{"compound": "Cu₇Si₂", "space_group": "P3̄m1", "method": "PBEsol", "density of states within about 0.2 eV of the Fermi energy [states/eV per atom]": 0.239}
{"compound": "CuMo₇", "space_group": "P4/mmm", "method": "PBEsol", "density of states within about 0.2 eV of the Fermi energy [states/eV per atom]": 0.856}
{"compound": "InAlB₂N₄", "space_group": "I4̄2m", "method": "PBEsol", "elastic modulus C33 [GPa]": 454.7, "elastic modulus C44 [GPa]": 158.5, "Poisson's ratio (Hill)": 0.254, "calculated Vickers hardness (empirical relation) [GPa]": 21.43, "longitudinal sound velocity vl (polycrystalline) [km s⁻¹]": 9.207, "vt (polycrystal) [km s⁻¹]": 5.286}
{"compound": "FeIr₄Ni₂Pd", "space_group": "Pm", "method": "MGGAC", "density of states within about 0.2 eV of the Fermi energy [states/eV per atom]": 0.867, "spin polarization near the Fermi level [%]": -20.02, "maximum spin magnetic moment on a single atom [Bohr magnetons]": 3.287}
{"compound": "cubic K₂TeBr₆", "space_group": "Fm3̄m", "system": "ε_[001] = -3%, uniaxial", "method": "r2SCAN", "hole conductivity effective mass (directional harmonic mean) [m0]": 1.226, "strain energy [meV/atom]": 1.259, "longitudinal stress in uniaxial tension (+) or compression (−) [GPa]": -0.365}
{"compound": "Sc9Al3N2", "space_group": "P-3m1", "system": "+3% biaxial strain in the (0001) plane, other dimensions held", "method": "PBEsol", "density of states within about 0.4 eV of the Fermi energy [states/eV per atom]": 0.798, "strain energy [meV/atom]": 22.06, "mean biaxial stress (tension positive) [GPa]": 6.167}
{"compound": "CoInSn", "space_group": "F4̄3m", "method": "r2SCAN", "enthalpy of formation [eV/atom]": 0.06}
{"compound": "orpiment (As₂S₃)", "system": "ε_[001] = -1.2%, uniaxial", "experiment": "unstrained As2S3 (monoclinic alpha (orpiment), P21/c): band gap = 2.7 eV (optical absorption)", "method": "HSE06+D3(BJ)", "theoretical band gap [eV]": 2.74}
{"compound": "B2 CoGa", "method": "PBEsol", "density of states within about 0.2 eV of the Fermi energy [states/eV per atom]": 0.698, "Fermi velocity averaged over the Fermi surface [10⁵ m/s]": 2.639}
{"compound": "Cr₅Al₂CN₂", "space_group": "R3̄m", "system": "alternating spin-up and spin-down (112̄0) planes", "method": "LDA", "remark": "doubtful: it includes the strain energy of another functional's geometry", "ΔE vs. ferromagnetic start [meV per Cr atom]": -2.34}
{"compound": "NiCdF₆", "space_group": "R3̄", "system": "ε_[0001] = +2%, uniaxial", "method": "MN12-SX", "theoretical band gap [eV]": 4.36}
{"compound": "Ga₄Te₂SeS", "space_group": "Pm", "system": "+2% [010] uniaxial strain, lateral dimensions fixed", "method": "LDA", "theoretical band gap [eV]": 0.23}